PuAl3 (space group Pm-3m) by SCAN+rVV10 (remark: not the ground state) → volume per atom 19 Å3/atom
RhSn (space group Pnma), +1.2% biaxial strain in the (100) plane by PBEsol → volume per atom 19 Å3/atom; vs expt.: unstrained RhSn (P213): volume 16.92 Å³/atom (diffraction)
Ag7Al (space group Fm-3m) by HSE06 → volume per atom 17 Å3/atom
ZrPo (space group P6_3/mmc) by PBEsol → volume per atom 25 Å3/atom; vs expt.: volume 24.30 Å³/atom (diffraction)
Sc4TeSe5 (space group C2), +2.4% uniaxial strain along [100] by PET-OMat-S (machine-learned potential) → volume per atom 26 Å3/atom
IrPb (space group Cmcm) by r2SCAN+SOC → volume per atom 21 Å3/atom; vs expt.: IrPb (P63/mmc): volume 19.21 Å³/atom (diffraction)
CaOF (space group C2/m), biaxially strained by +3.6% in the (001) plane by PBEsol → volume per atom 13 Å3/atom
YUO4 (space group P4/mmm), biaxially strained by +2.4% in the (001) plane by rVV10+U → volume per atom 14 Å3/atom
Sr2TeSeV4O16 (space group C2/m), +1.5% [100] uniaxial strain by PBEsol → volume per atom 15 Å3/atom
Hf3Sc3Rh4In6 (space group Amm2) by MACE-MPA-0 (machine-learned potential) → volume per atom 20 Å3/atom
C12H8N2Te4 (space group P-1), external pressure of 2 GPa by HSE06+D3(BJ) → volume per atom 12 Å3/atom
titanium dioxide (space group P6_3/mmc) by r2SCAN → volume per atom 24 Å3/atom; vs expt.: TiO2 (P42/mnm): volume 10.41 Å³/atom (diffraction)
ZrNi2Sb (space group P63/mmc) by PET-OMat-S (machine-learned potential) → volume per atom 16 Å3/atom
TaPtSi (space group Pnma) by HSE12 → volume per atom 15 Å3/atom
Fe9Al2Ga (space group C2/m), C2/m order by MACE-MPA-0 (machine-learned potential) → volume per atom 12 Å3/atom
YSb2O4Cl (space group P4/mmm) by PBEsol → volume per atom 15 Å3/atom